Q: What does DFT-PBEsol give for ZnSnN2 (space group F-43m)?
A: The V/N is 13.7 A^3/atom.

Q: What does DFT-PBEsol give for fcc Ni (ferromagnetic (111) planes stacked antiferromagnetically)?
A: The V/N is 10.3 A^3/atom.
Experiment gives Ni (Fm-3m) a volume of 10.94 Å³/atom (diffraction).

Task: estimate the PET-OMat-S (machine-learned potential) result for AuNiMn$_2$Sb$_2$ (space group R3m, #160).
Answer: V/N 19.8 A^3/atom

Task: estimate the SevenNet-l3i5 (machine-learned potential) result for ScGaAl2N4 (space group Cm).
Answer: V/N 11.9 A^3/atom

Q: What does PBE+U give for Os$_2$EuC$_2$ (space group Fddd, #70)?
A: The V/N is 14.5 A^3/atom.

Q: What does PET-MAD-S 1.6 (machine-learned potential) give for GeSnO3 (space group Pm-3m)?
A: The V/N is 12.9 A^3/atom.

Task: estimate the DFT-PBE result for Cd4SSe2Te (space group Cm).
Answer: V/N 30.0 A^3/atom

Task: estimate the DFT (LDA) result for ordered InTe$_{0.5}$Se$_{0.25}$S$_{0.25}$ (space group P3m1, #156).
Answer: V/N 30.4 A^3/atom

Q: What does DFT (LDA) give for Ga$_2$InP$_3$ (space group Cm, #8) (+2.25% axial strain in the [100] direction)?
A: The V/N is 21.6 A^3/atom.

Task: estimate the MACE-MPA-0 (machine-learned potential) result for CeO (space group R3m, #160) (at a pressure of 9 GPa) (remark: not the ground state; doubtful).
Answer: V/N 18.0 A^3/atom

Task: estimate the DFT-r2SCAN result for B2 AuZn (space group Pm-3m).
Answer: V/N 15.8 A^3/atom
In the lab, it shows a volume of 16.23 Å³/atom (diffraction).

Task: estimate the DFT-PBE result for Zn₂HfSnN₄ (space group Pc, no. 7) (ε_[010] = +1.5%, uniaxial).
Answer: V/N 13.9 A^3/atom

Task: estimate the DFT-PBEsol result for hexagonal NiTe.
Answer: V/N 17.7 A^3/atom
As measured, it has a volume of 18.45 Å³/atom (diffraction).

Task: estimate the PET-OMat-S (machine-learned potential) result for In6Se7 (space group P21/m).
Answer: V/N 27.2 A^3/atom
Experiment gives In6Se7 (P21) a volume of 25.55 Å³/atom (diffraction).

Task: estimate the MACE-MPA-0 (machine-learned potential) result for NbW$_2$RuO$_8$ (space group Cmmm, #65) (remark: doubtful: it relaxed to a cell whose proportions differ from the given one's by over 8%).
Answer: V/N 12.0 A^3/atom

Task: estimate the DFT-PBEsol result for ordered GaP$_{0.5}$Sb$_{0.5}$ (space group R3m, #160).
Answer: V/N 24.2 A^3/atom